According to PBEsol+D4, BrCl2Rb [P63/mmc] has an electron band mass of 1.21 m₀. According to r²SCAN, Ge3Pb5 [R3m] (remark: without LO-TO splitting) has a highest optical phonon frequency at Γ of 193 cm⁻¹. According to mBEEF, AuV [Pmma] has a N(E) within ~0.2 eV of EF of 0.902 states/eV per atom and a mean Fermi velocity ⟨vF⟩ of 2.957 10⁵ m/s. According to PBEsol+SOC, Cr2Rh [Fd-3m] has a computed band gap of 0.00 eV. At the PET-OMAD-S (machine-learned potential) level, MgNZr3 [Pm-3m] shows a Hill-averaged shear modulus GH of 57.78 GPa, a polycrystalline Young's modulus (Hill) of 150.0 GPa, an elastic constant C11 of 203.3 GPa, an elastic constant C12 of 84.15 GPa, an elastic constant C44 of 56.60 GPa and a νH of 0.298. At the PBEsol level, Sr2MgN6C6O6 [R-3] shows a static dielectric constant ε0 of 8.8. According to r²SCAN, CrAs2 [Pnnm] (remark: not the ground state; doubtful: it relaxed to a cell whose proportions differ from the given one's by over 8%) has a magnetic moment per atom of 0.91 μB per atom. According to r2SCAN+D3(BJ), Al2InN5Sc2 [R3m] has a directional harmonic mean hole mass ⟨1/mh*⟩⁻¹ of 0.650 m₀. According to HSE06, Ag2AuCuGa8 [I4/mmm] has a computed band gap of 0.00 eV. At the HSE06 level, LaCoCd5 [P4/mmm] shows a volume per atom of 24.7 A^3/atom. At the PBEsol level, C2NZr3 [I4/mmm] shows a computed band gap of 0.00 eV. At the LDA level, F4Tl2Zn [I4/mmm] shows a volume per atom of 15.8 A^3/atom. According to WC, C3HfSn2 [P3m1] has a volume per atom of 16.0 A^3/atom. According to LDA, La2MnO2 [I4/mmm] (remark: not the ground state) has a magnetic moment per atom of 0.80 μB per atom. According to PBEsol, YRh4CuGa2 [P4/mmm] has an enthalpy of formation of -0.60 eV atom⁻¹. At the PBEsol level, TiCu4 [I4/m] shows a bulk elastic modulus of 163 GPa. According to r2SCAN+D3(BJ), wurtzite BiIn has a volume per atom of 37.8 A^3/atom. Measurements on BiIn (P4/nmm) find a volume of 29.88 Å³/atom (diffraction). At the PBEsol level, S2Ti [P42/mnm] (under 4 GPa pressure) shows a volume per atom of 18.2 A^3/atom. Measurements on S2Ti (C2/m) at ambient pressure find a volume of 39.12 Å³/atom (diffraction). According to r2SCAN+SOC, AgGa2Zr [P4/mmm] has a volume per atom of 17.5 A^3/atom. According to r²SCAN, CoMg3Ni2Pt6 [C2/m] has a volume per atom of 14.2 A^3/atom. At the HSE06 level, CdGeNa2Se2Te2 [C2] (with the lattice vectors of Ag2CdGeTe2Se2) shows a computed min. direct gap of 1.754 eV. According to HSE06, Al2VZr [P4/mmm] (remark: doubtful) has a mean Fermi velocity ⟨vF⟩ of 4.527 10⁵ m/s. According to SCAN+rVV10, F2O2Te [Pmm2] (with the lattice vectors of WO2F2) has a N(E) within ~0.4 eV of EF of 0.074 states/eV per atom. According to PBEsol, Al5AsSb4 [I-4m2] has an electron band mass of 0.16 m₀.